Computed values

orthorhombic Ag₅CuSn₂ (Pmm2), +3% axial strain along [100] at fixed cross-section
functional: SevenNet-l3i5 (machine-learned potential)
E_strained − E_unstrained: 5.203 meV atom⁻¹
longitudinal stress in uniaxial tension (+) or compression (−): 2.793 GPa

Zn4P2S (P4/mmm), on the lattice of Zn4As2S
functional: PBE+D3
remark: doubtful
average DOS within approximately ±0.2 eV of the Fermi level: 0.310 states/eV per atom

cubic ordered CdSe₀.₇₅S₀.₂₅ (P-43m)
functional: CHGNet 0.3.0 (machine-learned potential)
V/N: 29.0 Å^3/atom

rhombohedral Bi₂O₆PbSn (R3), +2% isotropic strain within the (10-10) plane
functional: RPBE
remark: doubtful: the k-points may have missed a band edge, or a crossing of bands
me*: 0.77 m₀

monoclinic H₃ILi₄O₃ (P2₁/m)
functional: PW91
wavenumber of the lowest-lying optical phonon at the Brillouin zone centre (negative if imaginary): 46.24 1/cm

tetragonal F₄H₄NSc (I4/mcm)
functional: DFT-LDA
remark: doubtful
directional harmonic mean hole mass ⟨1/mh*⟩⁻¹: 1.485 m₀

Pb2RuNbO6 (P4/mmm), +2% biaxial strain in the (001) plane, other dimensions held
functional: GGA-PBE
average DOS within approximately ±0.2 eV of the Fermi level: 0.298 states/eV per atom
spin polarisation near the Fermi level: -57.21 %
largest local spin magnetic moment μ_spin: 0.864 μB
E_strained − E_unstrained: 12.13 meV atom⁻¹
mean in-plane stress σ∥ (positive = tensile): 7.362 GPa

orthorhombic B₃NP₂ (Imm2), +3% (100) biaxial strain, out-of-plane dimension fixed
functional: GLLB-SC
me*: 0.37 m₀

tetragonal LiO₄SbV (P4₃22)
functional: PBE+U
V/N: 13.1 Å^3/atom

tetragonal Nb₂Se₅ (I4/mmm)
functional: MACE-MPA-0 (machine-learned potential)
heat of formation: -0.28 eV per atom

hexagonal BiNi (P6₃/mmc), keeping the NiSb lattice
functional: GGA-PBEsol
average DOS within approximately ±0.2 eV of the Fermi level: 0.522 states/eV per atom
avg. Fermi velocity vF: 6.961 10⁵ m/s
largest local spin magnetic moment μ_spin: 0.000 μB
intraband plasma frequency ωp (isotropic average): 6.899 eV
basal-plane Drude plasma energy ħω_p: 7.161 eV
intraband plasma energy for polarisation parallel to the c axis: 6.343 eV

thortveitite-type As₂Cd₂O₇, under uniaxial strain of -2.4% in the [001] direction
functional: GGA-PBEsol
length of lattice vector a: 7.031 Å
unit cell dimension b: 9.215 Å
c lattice constant: 4.788 Å
volumetric mass density: 5.318 g/cc
average distance from each atom to its closest neighbor: 1.799 Å
shortest center-to-vertex distance in the Cd coordination polyhedron: 2.236 Å
lab value: As2Cd2O7 (C2/m): a = 6.945, b = 9.037, c = 4.853 Å (X-ray diffraction, on the paper's own axes)

orthorhombic CGe₂Te₆ (C222)
functional: MACE-MPA-0 (machine-learned potential)
V/N: 41.2 Å^3/atom

cubic O₂Ti (Fd-3m), under uniaxial strain of -1.6% in the [001] direction
functional: GGA-PBE
direction-averaged optical dielectric constant: 3.224
zero-frequency electronic refractive index (directional average): 1.796
ne − no: -0.022
lab value: unstrained O2Ti (phase not stated): refractive index = 2.9 (at 488 nm, 298 K); unstrained O2Ti (rutile, P42/mnm): electronic permittivity = 7, size of the birefringence = 0.287 (visible)

KMnSiO4 (P1)
functional: r²SCAN
magnetization M: 0.57 μ_B/atom

rhombohedral AgInO₃ (R3m)
functional: CHGNet 0.3.0 (machine-learned potential)
V/N: 13.4 Å^3/atom